Computed values

1. NiAs-type NbS, +3% biaxial strain in the (0001) plane: DFT-r2SCAN (0001) out-of-plane strain -2.196 %
2. ordered VSn₀.₅Ge₀.₅ (Pmmm, no. 47): PET-OMat-S (machine-learned potential) ΔHf 0.13 eV/atom
3. CO₂ (P6₂22, no. 180), at 3 GPa: DFT-r2SCAN volume 7.9 Å^3/atom; vs observed: CO2 (Pa-3) at ambient pressure: volume = 14.82 Å³/atom (150 K, diffraction)
4. ordered Ta₀.₂₅Nb₀.₇₅C (Cmmm, no. 65): DFT-PBE DOS near EF (about ±0.2 eV) 0.347 states/eV per atom
5. CuSe (Fm3̄m, no. 225): PET-MAD-S 1.6 (machine-learned potential) (remark: doubtful: it includes the strain energy of another functional's geometry) ΔHf -0.09 eV/atom; vs observed: CuSe (α, P63/mmc): formation enthalpy = -39.5 kJ/mol, or -0.205 eV/atom (298.15 K, direct synthesis calorimetry)
6. AlGa₂InP₄ (Amm2, no. 38), -1% biaxial strain in the (100) plane: GW (G0W0 from PBE) calculated minimum direct band gap 2.018 eV
7. Co5Ni2SiGe3 (P-6m2), at 12 GPa: DFT-PBEsol ΔV/V -5.166 %
8. NiCoGeSi (P4mm, no. 99): WC (remark: doubtful) DOS near EF (about ±0.2 eV) 0.497 states/eV per atom
9. V₂Hf₂N₃ (R3m, no. 160): TPSS (remark: doubtful: it includes the strain energy of another functional's geometry) ΔHf -1.24 eV/atom
10. C14 ScFe2 (P63/mmc), spins ferromagnetic: AM05 DOS near EF (about ±0.4 eV) 0.935 states/eV per atom, spin polarisation near the Fermi level 5.29 %, maximum spin magnetic moment on a single atom 1.526 μ_B
11. Ta (Fm3̄m, no. 225): rSCAN volume 18.6 Å^3/atom; vs observed: Ta (P-421m): volume = 18.41 Å³/atom (diffraction)
12. Ir₂ScY₄Mg (R3̄m, no. 166): SevenNet-l3i5 (machine-learned potential) volume 22.7 Å^3/atom
13. LiMgPdAu (F-43m): DFT-PBEsol volume 15.7 Å^3/atom
14. V₃Ge (Pm3̄m, no. 221), on the lattice of Nb3Ge: DFT-PBE calculated band gap Eg 0.00 eV; vs observed: unstrained V3Ge (Pm-3n): band gap = 0 eV (a metal, no gap)
15. Pb4PtO6 (R-3c): DFT-PBEsol ΔHf -0.93 eV/atom
16. Ru₇Nb₅WTi (Amm2, no. 38): DFT-PBE volume 15.7 Å^3/atom